When wolframite nickel tungstate is calculated with r2SCAN+D4, with HSE06's ε∞, the static dielectric constant is 14.8. When it is measured, the static permittivity is 12.4 (powder, microwave Hakki-Coleman resonator).
When 1:2 ordered perovskite barium magnesium niobate is calculated with r2SCAN0, the static dielectric constant is 34.7. Measurements on it find a static permittivity of 32 (microwave measurement).
We ran B3LYP on rock-salt NaF (Fm-3m) and found that its static dielectric constant is 5.2. In the lab, it shows a static permittivity of 5.08 (298 K).
We ran r2SCAN+U, with HSE06's ε∞ on NiTa2O6 (P42/mnm) and found that its static dielectric constant is 29.6. Measurements on NiTa2O6 (P42/mnm) find a static permittivity of 25 (ceramic, microwave frequency).
We ran r2SCAN+rVV10 on alpha-potassium nitrate and found that its static dielectric constant is 4.0. Experiment gives it a static permittivity of 5 (298 K, at 60 MHz).
When zinc telluride (ZnTe) is calculated with RPBE, the static dielectric constant is 12.4. In the lab, it shows a static permittivity of 9.67 (sphalerite).
When dysprosium gallium garnet (Dy$_3$Ga$_5$O$_{12}$) (Ia$\bar{3}$d) is calculated with HSEsol, the static dielectric constant is 12.1. Experiment gives it a static permittivity of 12.15 (ceramic, at 14.6 GHz).
We ran revPBE+D3 on BiMn2O5 (Pbam) (remark: D3 may have made this false) and found that its static dielectric constant is 29.3.
We ran HSEsol on fergusonite LaNbO4 (C2/c) and found that its static dielectric constant is 21.6. Measurements on it find a static permittivity of 20 (ceramic, at microwave frequency).
When wurtzite cadmium sulfide (P6$_3$mc) is calculated with PBE0, the static dielectric constant is 8.6. As measured, it has a static permittivity of 9.4.
We ran revPBE on orthorhombic GeS (Pnma) (remark: it relaxed far from the starting structure) and found that its static dielectric constant is 7.2. In the lab, GeS (Pnma) shows a static permittivity of 25.1 (along c).
When thenardite (sodium sulfate) is calculated with PBEsol, the static dielectric constant is 5.8. Measurements on it find a static permittivity of 7.9 (298 K).
We ran PBEsol on alpha-lithium iron phosphate and found that its static dielectric constant is 10.2.
We ran r2SCAN on rock-salt barium oxide (Fm$\bar{3}$m) and found that its static dielectric constant is 59.3. As measured, it has a static permittivity of 34 (rocksalt).
We ran BLYP on dysprosium orthoferrite (DyFeO$_3$) (Pnma) and found that its static dielectric constant is 65.8. When it is measured, the static permittivity is 24.2 (along b, 2 K, LCR meter at 27 kHz).
When pyrite FeS2 (Pa-3) is calculated with revPBE, the static dielectric constant is 26.9. Experimentally, it has a static permittivity of 26.31 (infrared reflectivity oscillator fit).
When green phase BaSm$_2$CuO$_5$ is calculated with r2SCAN+D4, with HSE06's ε∞, the static dielectric constant is 18.6. As measured, BaSm2CuO5 (Pnma) has a static permittivity of 16.5 (ceramic, microwave frequency).
When sodium chlorate (NaClO$_3$) (P2$_1$3) is calculated with HSE06, the static dielectric constant is 5.4. In the lab, NaClO3 (P213) shows a static permittivity of 5.8 (NaClO3 structure, single crystal, 298 K).
We ran r2SCAN0 on CaTa2O6 (Pnma) and found that its static dielectric constant is 36.2. As measured, CaTa2O6 (phase not stated) has a static permittivity of 21.2 (ceramic, sintered at 1600 C).
We ran revPBE+D3 on sellaite (magnesium fluoride) and found that its static dielectric constant is 5.5. Experimentally, it has a static permittivity of 5.5.
When copper(II) metaborate (I4̄2d) is calculated with PBE0, the static dielectric constant is 5.8. In the lab, it shows a static permittivity of 5.3 (tetragonal, ceramic, 293 K, terahertz time domain spectroscopy).
When double perovskite Ca$_2$InNbO$_6$ is calculated with r2SCAN+D3, the static dielectric constant is 25.5. Experiment gives Ca(In0.5Nb0.5)O3 (alloy, perovskite) a static permittivity of 30 (ceramic, microwave frequency).
We ran PBEsol+U on perovskite yttrium orthoferrite (remark: on the crystal relaxed again in that, with a U of 3.5 eV on Fe) and found that its static dielectric constant is 27.5.
We ran RPBE on BaEr$_2$ZnO$_5$ (Pnma) and found that its static dielectric constant is 25.2. When it is measured, the static permittivity is 16.3 (ceramic, at 9.9 GHz).